Li3TaO4 (P2/c): theory against experiment

### Volume
| source | value | notes |
|---|---|---|
| r2SCAN | 9.31 Å³/atom | calculated |
| HSE06 | 9.33 Å³/atom | calculated |
| PBE | 9.61 Å³/atom | calculated |
| r2SCAN+rVV10 | 9.2 Å³/atom | calculated |
| measured | 9.40 Å³/atom | diffraction |